{"compound": "ordered Hf0.5Zr0.25Ti0.25O2", "space_group": "No. 65", "method": "MACE-MPA-0 (machine-learned potential)", "volume [Å³/atom]": 12.4}
{"compound": "ordered In0.5Ga0.5P0.75Sb0.25", "space_group": "No. 38", "system": "uniaxially strained by -0.8% along [100]", "method": "PBE", "energy relative to the unstrained cell [meV/atom]": 0.463, "uniaxial stress, positive in tension [GPa]": -0.712}
{"compound": "Y2Pt2PSb", "space_group": "R3m", "method": "rev-vdW-DF2", "volume [Å³/atom]": 22.5}
{"compound": "AuBi3", "space_group": "No. 123", "method": "PBE", "formation energy [eV/atom]": 0.22}
{"compound": "heazlewoodite (Ni3S2)", "method": "PBE", "volume [Å³/atom]": 13.5, "experiment": "volume 13.50 Å³/atom (diffraction)"}
{"compound": "GeZrSi2O8", "space_group": "No. 38", "system": "pressurized to 1.5 GPa", "method": "HSE06@PBE", "computed smallest direct gap [eV]": 5.423}
{"compound": "brookite TiO2", "space_group": "No. 61", "system": "ε_biax = +1% in the (001) plane", "method": "PBE", "computed smallest direct gap [eV]": 2.306, "experiment": "unstrained TiO2 (brookite, Pbca): band gap 3.1 eV"}
{"compound": "Ru3Co5Si8", "space_group": "No. 8", "method": "PBE", "density of states within about 0.4 eV of the Fermi level [states/eV per atom]": 0.517, "spin polarisation near the Fermi level [%]": -7.01, "largest spin moment on one atom [μB]": 0.246}
{"compound": "2H-ZnS", "system": "ε_biax = -0.8% in the (0001) plane", "method": "HSE06@PBE", "computed smallest direct gap [eV]": 3.474, "experiment": "unstrained ZnS (2H, P63mc): band gap 3.91 eV (2 K, gap at Gamma)"}
{"compound": "CdI2-type PtSe2", "system": "pressurized to 1 GPa", "method": "PBE+D3(BJ)", "lattice constant a [Å]": 3.765, "lattice constant c [Å]": 4.758, "density [g/cm³]": 10.04, "mean distance to the nearest neighbour [Å]": 2.522, "shortest distance from Se to its first shell of neighbours [Å]": 2.522, "longest distance from Se to its first shell of neighbours [Å]": 2.522, "experiment": "PtSe2 (CdI2 type, P-3m1) at ambient pressure: a = 3.73, c = 5.07 Å (X-ray diffraction); PtSe2 (P-3m1) at ambient pressure: density 9.53 g/cm³"}
{"compound": "antifluorite Mg2Pb", "method": "r2SCAN", "remark": "without LO-TO splitting", "highest zone-center phonon frequency [cm-1]": 216}
{"compound": "MgScGaO4", "space_group": "No. 160", "system": "uniaxially strained by +1% along [0001]", "method": "PBEsol", "energy relative to the unstrained cell [meV/atom]": 0.530, "uniaxial stress, positive in tension [GPa]": 1.706}
{"compound": "Mn3SnN", "space_group": "No. 166", "method": "PBE", "density of states within about 0.4 eV of the Fermi level [states/eV per atom]": 0.686, "largest spin moment on one atom [μB]": 2.306, "experiment": "Mn3SnN (T1 tetragonal (c/a > 1)): ordered moment 3.5 μB (for Mn, Mn(III) site, approximate, preliminary data, neutron diffraction)"}
{"compound": "ordered Mg0.5Zn0.5O", "space_group": "No. 156", "method": "SevenNet-l3i5 (machine-learned potential)", "elastic constant C44 [GPa]": 43.17}
{"compound": "ordered In0.25Ga0.75Te", "space_group": "No. 156", "system": "uniaxially strained by -1% along [1-100]", "method": "PBE+D3(BJ)", "computed band gap [eV]": 0.18}
{"compound": "Na2Zn2CSe", "space_group": "P4mm", "system": "+3% uniaxial strain along [110], other dimensions held", "method": "PBEsol", "remark": "doubtful", "hole mass (harmonic mean over directions) [m_e]": 0.766}